- In2SbAs (P-4m2): RPBE+D3 theoretical VBM–CBM gap 0.00 eV [measured: InAs0.50Sb0.50 (alloy, zinc blende, F-43m): band gap = 0.11 eV (film, 5 K, magneto-infrared transmission)]
- MgCdSSe (R3m): LAK theoretical VBM–CBM gap 2.65 eV